ZrSnO4 (P-3m1)
functional: HSE06@PBE
computed band gap: 3.61 eV

FeCr2Te4 (Fd-3m)
functional: rev-vdW-DF2
computed band gap: 0.00 eV

rock-salt GeTe (Fm-3m), at 4 GPa
functional: PBE
computed band gap: 0.00 eV
expt.: GeTe (R3m) at ambient pressure: optical gap 0.8 eV (crystalline, approximate absorption edge, probably Burstein-shifted above the true gap)

hcp cadmium, at 4.5 GPa
functional: LDA
computed band gap: 0.00 eV
expt.: Cd (P63/mmc) at ambient pressure: band gap 0 eV (a metal, no gap)

InAl7N8 (P4/mmm), +2% biaxial strain in the (001) plane
functional: HSE06@PBE
computed band gap: 3.74 eV

NbVNi6 (C2/m)
functional: PBE
computed band gap: 0.00 eV

InBiC3N6 (R3c)
functional: r2SCAN
computed band gap: 3.00 eV

Sn3SiO8 (Immm)
functional: PBEsol
computed band gap: 1.39 eV

D024 HfPd3 (P63/mmc)
functional: LDA (VWN)
computed band gap: 0.00 eV

PbSnP2 (R3m), +3% biaxial strain in the (0001) plane
functional: PBE+D3
computed band gap: 0.15 eV

Si4CGe3 (Pm)
functional: HSE06
remark: doubtful: the step to a band edge, which was taken from another method's bands, may not hold here
computed band gap: 0.00 eV

SnGe (P63mc)
functional: rev-vdW-DF2
computed band gap: 0.00 eV

HZO (Pmmn)
functional: GW (G0W0@PBE)
computed band gap: 5.85 eV

YSc4AlN6 (P4mm), +2% biaxial strain in the (001) plane
functional: TPSS
computed band gap: 0.00 eV

titanium aluminide (Pmmm), Pmmm order
functional: PBE
computed band gap: 0.00 eV
expt.: TiAl (phase not stated): band gap 0 eV (metallic, no gap)

CuSbBr4 (P2/m)
functional: HSE03
computed band gap: 1.59 eV

Au6InSn (P4/mmm)
functional: LAK
computed band gap: 0.00 eV

Pb3ZrSn2O9 (Pmm2), +0.5% biaxial strain in the (001) plane
functional: HSE06@PBE
computed band gap: 3.08 eV

SnGeO4 (Cmmm)
functional: HSE06@PBE
computed band gap: 2.39 eV

tetragonal BaTiO3 (P4mm)
functional: PBEsol0
computed band gap: 3.91 eV
expt.: band gap 3.3 eV (n-type)

TiNbAlC (P-3m1), +1.5% biaxial strain in the (0001) plane
functional: LDA
computed band gap: 0.00 eV

Tl6SeO6 (R-3)
functional: HSE06@PBE
computed band gap: 2.34 eV

tetragonal zirconium oxysulfide, -3.6% biaxial strain in the (110) plane
functional: GLLB-SC
computed band gap: 1.69 eV

Cs4NaLiSb2Cl12 (I4/mmm), -3% uniaxial strain along [001]
functional: RPBE
computed band gap: 1.18 eV